According to PBEsol, Li2CaSiO4 [I-42m] (temperature: 300) has a PBEsol phonon thermal conductivity in the c direction at 300 K from the Boltzmann transport equation of 4.99 W m⁻¹ K⁻¹.
According to PBEsol, Cd2AsI [Pna21] (temperature: 300) has a PBEsol phonon thermal conductivity in the c direction at 300 K from the Boltzmann transport equation of 0.52 W m⁻¹ K⁻¹.
According to PBEsol, ordered chalcopyrite ZnSnP2 (temperature: 300) has a PBEsol phonon thermal conductivity in the c direction at 300 K from the Boltzmann transport equation of 40.04 W m⁻¹ K⁻¹. When it is measured, the thermal conductivity is 4.2 W/(m K) (polycrystal, 300 K, flash thermal diffusivity).
According to PBEsol, Rb2W2O7 [P21/c] (temperature: 300) has a PBEsol phonon thermal conductivity in the c direction at 300 K from the Boltzmann transport equation of 2.15 W m⁻¹ K⁻¹.
According to PBEsol, Ga2Te5 [I4/m] (temperature: 300) has a PBEsol phonon thermal conductivity in the c direction at 300 K from the Boltzmann transport equation of 3.07 W m⁻¹ K⁻¹.
At the PBEsol level, ordered CuGa0.5Al0.5S2 [I-4] (temperature: 300) shows a PBEsol phonon thermal conductivity in the c direction at 300 K from the Boltzmann transport equation of 10.46 W m⁻¹ K⁻¹.
According to PBEsol, OII-HfO2 (temperature: 300) has a PBEsol phonon thermal conductivity in the c direction at 300 K from the Boltzmann transport equation of 6.57 W m⁻¹ K⁻¹. When HfO2 (phase not stated) is measured, the thermal conductivity is 1.14 W/(m K) (298 to 698 K).
According to PBEsol, huntite-type YGa3(BO3)4 [R32] (temperature: 300, grain: 20) has a PBEsol phonon thermal conductivity in the c direction at 300 K from the Boltzmann transport equation of 4.40 W m⁻¹ K⁻¹.
According to PBEsol, Li2PbGeS4 [I-42m] (temperature: 300) has a PBEsol phonon thermal conductivity in the c direction at 300 K from the Boltzmann transport equation of 0.82 W m⁻¹ K⁻¹.
According to PBEsol, Cu3TaTe2Se2 [Cmm2] (temperature: 300) has a PBEsol phonon thermal conductivity in the c direction at 300 K from the Boltzmann transport equation of 4.39 W m⁻¹ K⁻¹.
According to PBEsol, ordered ZnSe0.5S0.5 [P-4m2] (temperature: 300) has a PBEsol phonon thermal conductivity in the c direction at 300 K from the Boltzmann transport equation of 17.77 W m⁻¹ K⁻¹.
According to PBEsol, hexagonal Y2O2S (temperature: 300) has a PBEsol phonon thermal conductivity in the c direction at 300 K from the Boltzmann transport equation of 12.12 W m⁻¹ K⁻¹.